{"compound": "Cd4SSeTe2", "system": "sheet", "method": "DFT (LDA)", "remark": "doubtful", "electron work function [eV]": 5.3}
{"compound": "AuAgCo2In2", "space_group": "P-6m2, hexagonal", "method": "DFT-PBE", "remark": "not the ground state; doubtful", "DOS near EF (about ±0.2 eV) [states/eV per atom]": 0.887}
{"compound": "cubic PbTiO3", "space_group": "Pm-3m, cubic", "system": "started as Pm-3m", "method": "DFT-r2SCAN", "volume per atom [Å³/atom]": 12, "experimental value": "PbTiO3 (P4mm): volume 12.63 Å³/atom (diffraction)"}
{"compound": "MgHfO3", "space_group": "P4mm", "method": "DFT-r2SCAN", "calculated energy band gap [eV]": 2.7}
{"compound": "Y2AlVO7", "space_group": "Cm", "method": "PET-OMat-S+D3(BJ) (machine-learned potential)", "remark": "without LO-TO splitting", "maximum zone-center phonon frequency (no LO-TO splitting) [cm^-1]": 936}
{"compound": "TaRuRhCo", "space_group": "Pmmm, orthorhombic", "system": "at 5 GPa", "method": "DFT-PBE", "longest Ta–X distance (X = first-shell neighbor) [angstrom]": 2.697, "volumetric strain [%]": -1.822}
{"compound": "LuNi2Si2", "space_group": "I4/mmm", "method": "DFT-r2SCAN", "DOS near EF (about ±0.2 eV) [states/eV per atom]": 0.577}
{"compound": "K2CdSe2O6", "space_group": "R-3m", "method": "DFT-PBEsol", "remark": "doubtful: it includes the strain energy of another functional's geometry", "formation energy from the elements [eV atom⁻¹]": -1.3}
{"compound": "Bi2SSeTe", "space_group": "R3m, rhombohedral", "system": "+0.5% biaxial strain in the (0001) plane", "method": "PBE+D3(BJ)", "calculated Eg (direct) [eV]": 0.199}
{"compound": "orthorhombic SnSe", "space_group": "Pnma, orthorhombic", "method": "r²SCAN+rVV10", "ΔE (vs. Cmcm phase) [meV per atom]": -15.48}
{"compound": "Ge7SiC8", "space_group": "P3m1", "method": "DFT (LDA)", "remark": "doubtful: it includes the strain energy of another functional's geometry", "formation energy from the elements [eV atom⁻¹]": 0.7}
{"compound": "Hf4Zr3C3N4", "space_group": "I4mm", "system": "-2% uniaxial strain along [100]", "method": "DFT-PBE", "DOS near EF (about ±0.4 eV) [states/eV per atom]": 0.238, "strain energy per atom [meV per atom]": 6.647, "longitudinal stress in uniaxial tension (+) or compression (−) [GPa]": -8.682}
{"compound": "HfMo5N6", "space_group": "P-6m2, hexagonal", "method": "PET-MAD-S 1.6 (machine-learned potential)", "G_VRH [GPa]": 139.6, "Young's modulus (Voigt–Reuss–Hill average) [GPa]": 359.1, "c11 [GPa]": 460.3, "c12 [GPa]": 198.3, "c13 [GPa]": 172.9, "c33 [GPa]": 512.9}
{"compound": "PtAl2", "space_group": "Fm-3m", "system": "on the lattice of PtIn2", "method": "DFT-PBE", "DOS near EF (about ±0.2 eV) [states/eV per atom]": 0.468, "⟨vF⟩ [10⁵ m/s]": 9.096, "G_VRH [GPa]": 26.57, "Young's modulus (Voigt–Reuss–Hill average) [GPa]": 60.89, "c11 [GPa]": 57.95, "c12 [GPa]": 14.01}
{"compound": "Zn2GeSiN4", "space_group": "P2_1, monoclinic", "system": "+2.25% shear strain between [001] and [010]", "method": "MACE-MPA-0 (machine-learned potential)", "strain energy per atom [meV per atom]": 1.619, "shear stress [GPa]": 2.053}
{"compound": "TiSiO4", "space_group": "Cmmm, orthorhombic", "method": "GW (G0W0 from PBEsol)", "calculated energy band gap [eV]": 2.9}
{"compound": "Ga2Al3BN6", "space_group": "P3m1", "method": "DFT-PBE", "formation energy from the elements [eV atom⁻¹]": -0.8}
{"compound": "B3 BeS", "method": "HSE06@PBE", "calculated Eg (direct) [eV]": 6.825}
{"compound": "PtSTe", "space_group": "P-6m2, hexagonal", "method": "PBE+D3(BJ)", "DOS near EF (about ±0.2 eV) [states/eV per atom]": 0.565}
{"compound": "Ti5Ge3", "space_group": "P6_3/mcm, hexagonal", "system": "-3% biaxial strain in the (11-20) plane", "method": "DFT-PBEsol", "a [angstrom]": 7.374, "lattice parameter c [angstrom]": 4.993, "volumetric mass density [g/cm³]": 6.303, "average nearest-neighbor distance [angstrom]": 2.527, "shortest center-to-vertex distance in the Ge coordination polyhedron [angstrom]": 2.514, "longest Ge–X distance (X = first-shell neighbor) [angstrom]": 3.043, "experimental value": "unstrained Ti5Ge3 (D8_8, P63/mcm): a = 7.56, c = 5.23 Å"}
{"compound": "CdZn5STe5", "space_group": "P3m1", "method": "DFT-PBE", "hole eff. mass (directional harmonic avg.) [m₀]": 0.296}
{"compound": "SiGe3O8", "space_group": "Immm, orthorhombic", "method": "DFT-PBE", "volume per atom [Å³/atom]": 9}
{"compound": "In7AlN8", "space_group": "Cm, monoclinic", "method": "GFN1-xTB (tight binding)", "G_VRH [GPa]": 30.55, "Young's modulus (Voigt–Reuss–Hill average) [GPa]": 81.17, "Hill-averaged Poisson ratio": 0.329, "hardness (Vickers, empirical estimate) [GPa]": 4.613, "longitudinal acoustic velocity (polycrystalline average) [km/s]": 4.522, "vt (polycrystal) [km/s]": 2.285}
{"compound": "CdPbO2", "space_group": "P4mm, tetragonal", "method": "r²SCAN+rVV10", "lowest optical phonon frequency at Γ (imaginary shown as negative) [cm^-1]": 111.5}
{"compound": "As2S3", "system": "sheet, -1% uniaxial strain in its plane, at right angles to a shortest lattice vector", "method": "PBE+D3(BJ)", "calculated energy band gap [eV]": 2.1}
{"compound": "K2MgHfO4", "space_group": "C2/m, monoclinic", "system": "-2% uniaxial strain along [001]", "method": "DFT-PBEsol", "remark": "doubtful", "hole eff. mass (directional harmonic avg.) [m₀]": 1.843}
{"compound": "HfTiGe2O8", "space_group": "Pm", "system": "+1.6% uniaxial strain along [010]", "method": "DFT-PBEsol", "remark": "doubtful", "CBM effective mass [m₀]": 5.09}
{"compound": "Li2TiWO6", "space_group": "R3", "system": "at 9 GPa", "method": "DFT-PBE", "volume per atom [Å³/atom]": 10}
{"compound": "Mg2Ag3In3", "space_group": "P-6m2, hexagonal", "system": "-1.2% biaxial strain in the (0001) plane", "method": "PET-OMat-S (machine-learned potential)", "strain energy per atom [meV per atom]": 0.974, "mean in-plane stress (negative in compression) [GPa]": -0.580}
{"compound": "WVS4", "space_group": "P-6m2, hexagonal", "system": "-3% biaxial strain in the (0001) plane", "method": "PBE+D3(BJ)", "total magnetic moment per atom [Bohr magnetons per atom]": 0.1}
{"compound": "LiBeN", "space_group": "P2_1/c, monoclinic", "method": "r²SCAN+D4", "volume per atom [Å³/atom]": 8, "experimental value": "volume 8.58 Å³/atom (diffraction)"}
{"compound": "TaTi2W4Al", "space_group": "P4/mmm, tetragonal", "method": "DFT-PBEsol", "DOS near EF (about ±0.2 eV) [states/eV per atom]": 1.178}